ZrNbSn (No. 139) ((110) in-plane biaxial strain of +3%) was studied in MS0, where its volume equals 21.9 Å³ per atom.
TaW3 (No. 71) ((001) in-plane biaxial strain of -1%) was studied in mBEEF, where its volume equals 15.6 Å³ per atom.
AlAsSiS (No. 156) was studied in rev-vdW-DF2, where its volume equals 22.6 Å³ per atom.
NbVB8 (No. 12) was studied in HISS, where its volume equals 8.3 Å³ per atom.
Within r2SCAN meta-GGA, ordered Mg0.6Zn0.4S (No. 119) is found to have a volume of 21.4 Å³ per atom.
Within HSE06+D3(BJ), ordered HgTeSe1.5S0.5 (No. 8) is found to have a volume of 25.3 Å³ per atom.
ordered Hg0.5Zn0.5S0.5Te0.5 (No. 24) was studied in PET-MAD-S 1.6+D3(BJ) (machine-learned potential), where its volume equals 26.4 Å³ per atom.
Within DFT (PBEsol), SrAl2Y (No. 225) is found to have a volume of 25.5 Å³ per atom.
Sr4Bi2O (No. 107) was studied in r2SCAN meta-GGA, where its volume equals 31.8 Å³ per atom.
B3N2As (No. 119) (+0.75% [110] uniaxial strain) was studied in GFN1-xTB (tight binding), where its volume equals 8.3 Å³ per atom.
Within MS1, TiNiC (No. 189) is found to have a volume of 9.7 Å³ per atom.
Within SG4, ordered Ba3Mg0.5Zn0.5O4 (No. 155) is found to have a volume of 18.2 Å³ per atom.
Within r2SCAN meta-GGA, Mg2CdO3 (No. 164) ((10-10) in-plane biaxial strain of -0.8%) is found to have a volume of 10.4 Å³ per atom.
CaTiF6 (Fm-3m) was studied in r2SCAN meta-GGA, where its volume equals 17.5 Å³ per atom. When CaTiF6 (R-3m) is measured, the volume is 16.99 Å³/atom (diffraction).
PbRuTeO6 (P312) (-1% biaxial strain in the (0001) plane) was studied in r2SCAN meta-GGA, where its volume equals 14.1 Å³ per atom.
B4P3Sb (No. 156) (+1% [1-100] uniaxial strain) was studied in GFN1-xTB (tight binding), where its volume equals 13.2 Å³ per atom.
Within rVV10, Ga6Se5S (P3m1) (+2.4% uniaxial strain along [1-100]) is found to have a volume of 25.4 Å³ per atom.
Hf3TaN4 (No. 187) was studied in r²SCAN+SOC, where its volume equals 11.3 Å³ per atom.
Ru2Ge3 (No. 116) (under 6 GPa pressure) was studied in PET-MAD-S 1.6 (machine-learned potential), where its volume equals 14.8 Å³ per atom. When Ru2Ge3 (P-4c2) at ambient pressure is measured, the volume is 14.76 Å³/atom (diffraction).
ordered BeZn2STe1.5Se0.5 (No. 5) was studied in DFT (PBEsol), where its volume equals 21.9 Å³ per atom.
Within DFT-LDA, ZrPbO4 (No. 109) is found to have a volume of 13.2 Å³ per atom.
AuFeO2 (R-3m) was studied in BEEF-vdW, where its volume equals 13.0 Å³ per atom.
HfV2AlIn3 (No. 42) was studied in PET-OMat-S (machine-learned potential), where its volume equals 18.8 Å³ per atom.
scheelite-type PbMoO4 was studied in PET-OMat-S (machine-learned potential), where its volume equals 15.5 Å³ per atom. Experiment gives it a volume of 14.88 Å³/atom (diffraction).
Within GFN1-xTB (tight binding), PbGe7 (No. 156) is found to have a volume of 26.2 Å³ per atom.
Within DFT (PBEsol), ZnHfSb (No. 129) is found to have a volume of 20.5 Å³ per atom.
Cu3Co4Ge2 (P-3m1) was studied in DFT (PBEsol), where its volume equals 11.1 Å³ per atom.
Cs2TeN2 (No. 166) was studied in AM05, where its volume equals 35.8 Å³ per atom.
InGa5N6 (P31m) was studied in PET-OMAD-S (machine-learned potential), where its volume equals 12.0 Å³ per atom.
Within DFT (PBEsol), YSc5AlN7 (No. 160) is found to have a volume of 11.2 Å³ per atom.
Sc2Ge (No. 194) was studied in DFT-LDA, where its volume equals 18.4 Å³ per atom.
Within MS-PBEl, K2AuBr2Cl2 (No. 65) is found to have a volume of 35.2 Å³ per atom.